Calculated properties

| crystal | space group | system | method | remark | theoretical smallest direct gap [eV] | experiment |
|---|---|---|---|---|---|---|
| Ag<sub>2</sub>S | Cmcm | - | PBE+D3 | - | 1.312 | Ag2S (P21/c): band gap = 0.92 eV |
| β-Ga2O3 | C2/m | (100) surface, 6.0 Å film | HSE06@PBE | - | 3.967 | bulk Ga2O3 (β, C2/m): smallest direct gap = 4.9 eV (ARPES) |
| (1 0 0) S<sub>2</sub>Zr surface | Pca2<sub>1</sub> | 9.6 Å film | HSE | - | 2.230 | - |
| gamma-BrCu | - | - | PW91 | - | 0.560 | band gap = 3.08 eV (γ, cubic, direct, at low temperature) |
| AgO<sub>4</sub>Re | I4<sub>1</sub>/a | - | HSEsol | - | 3.938 | - |
| (11-20) Si<sub>5</sub>Sn surface | P3m1 | 5.9 Å film, hydrogen-capped | SCAN | - | 1.718 | - |
| CCsNS | - | thin film exposing the (100) face, about 8 Å thick, with O for the outermost S | GGA-PBE | - | 4.152 | - |
| ZnTe | F-43m | (110) surface, 6.4 Å film | GGA-PBEsol | - | 1.831 | bulk ZnTe (F-43m): band gap = 2.39 eV (2 K) |
| Ge<sub>2</sub>N<sub>2</sub>O | Cmc2<sub>1</sub> | - | PBE0@PBE | - | 5.168 | - |
| AlAs | - | - | r2SCAN+D3(BJ) | - | 2.607 | smallest direct gap = 3.1 eV (300 K, at Gamma) |
| AsGaP<sub>2</sub>Se<sub>6</sub> | R3 | nanosheet, 4 layers | rVV10 | - | 0.839 | - |
| (10-10) AlN surface | - | 5.4 Å film | HSE06@PBE | - | 3.904 | bulk AlN (wurtzite, P63mc): band gap = 5.9 eV (300 K) |
| cubic BH<sub>4</sub>Rb | F-43m | - | HSE | - | 7.468 | - |
| (1 0 0) AgCuS surface | Cmcm | 3.9 Å film | vdW-DF-C09 | - | 2.714 | bulk AgCuS (room-temperature orthorhombic (beta), Cmc21): band gap = 1.25 eV (powder, 300 K, diffuse reflectance) |
| HfSiC2 | R3m | (11-20) surface, 9.8 Å film | r²SCAN | - | 1.176 | - |
| TiWO5 | Pmn21 | (100) surface, 3.8 Å film | r²SCAN | - | 3.094 | - |
| S<sub>4</sub>Se<sub>2</sub>Sn<sub>3</sub> | Cm | nanosheet, 1 layer | DFT-LDA | - | 0.922 | - |
| (11-20) Al<sub>2</sub>InSb<sub>3</sub> surface | P3m1 | 8.9 Å film | HSE06@PBE | - | 1.757 | - |
| GaAl2P3 | P3m1 | - | GGA-PBE | - | 2.106 | - |
| (0001) corundum-type In<sub>2</sub>O<sub>3</sub> surface | R-3c | 4.8 Å film | GGA-PBEsol | - | 1.209 | bulk In2O3 (bixbyite, Ia-3): band gap = 2.9 eV (direct) |
| ZrSSe | P3m1 | sheet, 5 layers | HSE06@PBE | doubtful: differences from other cells or methods may come from unequal k-meshes, smearings or other settings | 2.102 | - |
| HfZrSn2S8 | Pm | - | HSE06@PBE | - | 2.134 | - |
| Sb2Se2Te | R3m | sheet, 3 layers | HSE | - | 0.222 | - |
| SSeW | P-3m1 | nanosheet, 4 layers | PBE+D3(BJ) | - | 1.736 | SSeW (alloy, P63/mmc): optical gap = 1.77 eV (1 layer, micro-photoluminescence peak) |